{"compound": "magnesium oxide", "method": "r2SCAN", "electronic permittivity by r2SCAN": 3.00, "observed": "electronic permittivity = 2.95 (rocksalt, single crystal, 295 K, infrared reflectance)"}